| compound | space group | system | functional | remark | average volume per atom [A^3/atom] | observed |
|---|---|---|---|---|---|---|
| HAlO2 | Pa-3 | started as Pa-3 | DFT (PBEsol) | - | 6.8 | HAlO2 (Pnma): volume 7.38 Å³/atom (diffraction) |
| ScGaO3 (scandium gallium oxide) | Pm-3m, cubic | - | DFT (PBE) | - | 13.5 | - |
| PbZnS2 (lead zinc sulfide) | P-6m2, hexagonal | - | optB88-vdW | - | 28.5 | - |
| Ba5P4 | Pnma | -0.8% uniaxial strain along [001] | CHGNet 0.3.0+D3(BJ) (machine-learned potential) | doubtful | 31.7 | unstrained Ba5P4 (Pnma): volume 32.10 Å³/atom (diffraction) |
| Al3Ga3WO12 | R3 | at 9 GPa | DFT (PBEsol) | - | 9.2 | - |
| SbO2 | P4_2/mnm, tetragonal | - | DFT (PBE) | - | 14.5 | SbO2 (Pna21): volume 12.90 Å³/atom (diffraction) |
| Ba2ZrTiO6 (barium zirconium titanium oxide) | Pmm2, orthorhombic | uniaxial strain ε = +1.5% along [001] | DFT (PBEsol) | - | 13.9 | - |
| ZnScAlO4 | Imma | - | DFT (PBEsol) | - | 10.6 | - |
| Pt2GeSi | Pmc2_1, orthorhombic | - | DFT (PBEsol) | - | 15.7 | - |
| cubic KNbO3 | - | +2% biaxial strain parallel to (001) | MACE-MPA-0 (machine-learned potential) | - | 13.8 | unstrained KNbO3 (P4mm): volume 12.98 Å³/atom (diffraction) |
| Au-In-Bi compound Au2In2Bi | P3m1, trigonal | - | DFT (PBE) | - | 25.7 | - |
| α-Si3N4 | P31c, trigonal | - | PET-MAD-S 1.6+D3(BJ) (machine-learned potential) | - | 10.3 | volume 10.49 Å³/atom (diffraction) |